Calculated properties

compound  symmetry  case  method  remark  result  measured
TlPS3  Immm  (110) surface, 15.4 Å film  HSE  -  calculated smallest direct gap 2.939 eV  -
orthorhombic Al3 In2 Sb5  No. 44  -  sX-LDA  -  calculated smallest direct gap 0.843 eV; hole mass (harmonic mean over directions) 0.302 m_e  -
trigonal Ca1 O6 Pd1 Se1  No. 149  (11-20) facet, 10.0 Å thin film  HISS  -  calculated smallest direct gap 2.802 eV  -
orthorhombic C2 Cs1 K1  No. 62  (010) facet, 5.9 Å thin film  HSE  -  calculated smallest direct gap 3.078 eV  -
orthorhombic Ag2 Hg1 I2 S1  No. 36  (100) facet, 6.8 Å thin film  HSE  -  calculated smallest direct gap 2.588 eV  -
monoclinic Ag2 Si1 Te3  No. 9  -  HISS+SOC  -  calculated smallest direct gap 1.134 eV; hole mass (harmonic mean over directions) 0.213 m_e  -
trigonal Al1 Ga1 S1 Se1  No. 156  -  N12-SX  -  calculated smallest direct gap 2.980 eV; hole mass (harmonic mean over directions) 0.585 m_e  -
BaMgF4 (barium magnesium fluoride)  -  (010)-oriented film, about 7 Å thick, with hydrogen in place of the outermost fluorine  HISS  -  calculated smallest direct gap 4.999 eV  -
rhombohedral As1 Ga3 In1 Sb3  No. 160  (11-20) facet, 8.6 Å thin film  HISS  -  calculated smallest direct gap 1.664 eV  -
monoclinic Se1 Te1 Zn2  No. 8  -  HISS  -  calculated smallest direct gap 2.353 eV; hole mass (harmonic mean over directions) 0.284 m_e  ZnSe0.5Te0.5 (alloy, F-43m): band gap = 2.3 eV
monoclinic Ga1 Rh1 Se3  No. 11  2D sheet, 3 layers thick  sX-LDA  -  calculated smallest direct gap 1.468 eV  -
tetragonal Li2 Se4 Sn1 Sr1  No. 121  (100) facet, 3.5 Å thin film  TASK  -  calculated smallest direct gap 3.072 eV  -
trigonal Cd2 Pb1 S1 Te2  No. 156  -  HSE  -  calculated smallest direct gap 2.059 eV  -
PbGe2F6  C2/m  -  GGA-PBEsol  -  calculated smallest direct gap 3.501 eV  -
monoclinic Mo1 N4 Sc3  No. 13  (010) facet, 12.4 Å thin film  r2SCAN+SOC  doubtful: the gap is so narrow that the bands may be crossed or inverted  calculated smallest direct gap 0.041 eV  -
tetragonal Br2 O1 Rb4  No. 139  (100) facet, 8.1 Å thin film  HSE  -  calculated smallest direct gap 1.481 eV  -
rhombohedral Cu2 Mg1 Se2  No. 166  (10-11) facet, 10.0 Å thin film  MS2  -  calculated smallest direct gap 0.756 eV  -
InAl2P2As  P63mc  -  PBEsol+D3  -  calculated smallest direct gap 0.989 eV  -
tetragonal Ag1 Ga1 Mg2 S4  No. 121  -  HSE  -  calculated smallest direct gap 3.363 eV  -
RaAs2O6  P-31m  -  HSE  -  calculated smallest direct gap 5.577 eV  -
BaAlSnH  -  (11-20) film, about 11 Å thick (on the ordered crystal's own axes), with I for the outermost H  HISS  -  calculated smallest direct gap 0.968 eV  -
monoclinic Mo1 S1 Se3 W1  No. 11  2D sheet, 4 layers thick  HISS  -  calculated smallest direct gap 2.002 eV; hole mass (harmonic mean over directions) 0.840 m_e  -
tetragonal Al1 B1 Cu2 S4  No. 82  (100) facet, 7.6 Å thin film  HSE  -  calculated smallest direct gap 2.285 eV  -
monoclinic S1 Se3 Zn4  No. 8  (010) facet, 7.9 Å thin film  HSE  -  calculated smallest direct gap 3.051 eV  -
tetragonal CdAs2 (cadmium diarsenide)  No. 92  (001) facet, 15.5 Å thin film  HSE  -  calculated smallest direct gap 1.899 eV  -
monoclinic Bi1 Os1 Se1  No. 14  (010) facet, 16.0 Å thin film  HSE  -  calculated smallest direct gap 0.699 eV  -
orthorhombic P1 Pd1 Sc1  No. 62  (010) facet, 7.6 Å thin film  HISS  -  calculated smallest direct gap 0.835 eV  -
orthorhombic ZnSiO3 (zinc metasilicate)  No. 30  (010) facet, 3.6 Å thin film  HISS  -  calculated smallest direct gap 5.203 eV  -
HgZn4SeTe4  Cm  (010) surface, 4.3 Å film  HSE  -  calculated smallest direct gap 2.923 eV  -
tetragonal Br1 Cl3 Cs2 Sn1  No. 107  (100) facet, 11.0 Å thin film  HISS+SOC  -  calculated smallest direct gap 3.402 eV  -
monoclinic BiTaO4 (bismuth tantalate)  No. 8  -  WC  -  calculated smallest direct gap 3.389 eV  BiTaO4 (P-1): band gap = 2.77 eV (powder, UV-visible diffuse reflectance)
hexagonal Mg1 S1 Se1 Zn1  No. 186  (10-10) facet, 3.5 Å thin film  HSE  -  calculated smallest direct gap 3.859 eV  -